DFT results

Calculations on the (110) face of Al2IrCr in Fm-3m (8.5-Å-thick slab) with PBEsol+DMFT yield a largest lasting moment of a d shell in the paramagnet of 3.843 μB and a largest instantaneous moment of a d shell of 4.006 μB.
Calculations on Ta2NbW2Mo2 in Amm2 with PET-MAD-S 1.6 (machine-learned potential) yield a transverse speed of sound in a polycrystal of 2.336 km/s and an elastic Debye temperature of 303.9 K.
With LDA, we obtain for the (10-10) face of FeZrSb in P63mc (11.2-Å-thick slab) a magnetic moment of 0.5 μB/atom.
Calculations on Sc2SbS in R3m with HSE06 yield a density of states within about 0.2 eV of the Fermi level of 0.458 states/eV per atom and a mean Fermi velocity of 4.234 10⁵ m/s.
Calculations on Hf substituting for La in monoclinic LaTaO4 in P21/c (1 in 4) with SevenNet-l3i5 (machine-learned potential) yield a substitution energy of 1.7 eV.
With HSE06, we obtain for GaIn8Ca2 in Cmmm a density of states within about 0.4 eV of the Fermi level of 0.403 states/eV per atom.
With PET-OMAD-S (machine-learned potential), we obtain for Ca2ZnNBi in P4/mmm a bulk modulus of 66 GPa.
Calculations on the (100) surface of BaH2TeO2F4 in Pmn21 (4.1 Å film) with PBEsol+D3(BJ) (remark: doubtful: it includes the strain energy of another functional's geometry) yield a surface energy of 0.3 J/m2.
With HISS, we obtain for Ag7Al in Fm-3m (remark: doubtful) a density of states within about 0.4 eV of the Fermi level of 0.186 states/eV per atom.
Calculations on GaI2 in C2 with rMS-RPBEl (remark: doubtful: it includes the strain energy of another functional's geometry) yield a formation energy of -0.4 eV/atom.
With PBEsol, we obtain for V5Pd in C2/m a calculated band gap of 0.0 eV.
With r2SCAN, we obtain for AgCuLiCsBr4 in C2 an electron effective mass of 0.56 m_e.
Calculations on Si-site Ga (Ga_Si) in a sheet of SiS2 (Ga doping level: 11.1%) with r2SCAN+rVV10 yield a work function of 6.6 eV.
Calculations on P substituting for S (3-fold site) in MgTi4S8 in R-3m (1 in 32) with PBEsol yield a substitution energy of 1.9 eV.
With r2SCAN, we obtain for RuSn2 in I4/mcm a lattice constant a of 6.379 Å and a lattice constant c of 5.772 Å. In the lab, RuSn2 (I4/mcm) shows a = 6.389, c = 5.693 Å (diffraction).
Calculations on HfBi2SrO6 in R3 with HSE06 yield a lattice constant a of 6.003 Å and a lattice constant c of 15.23 Å.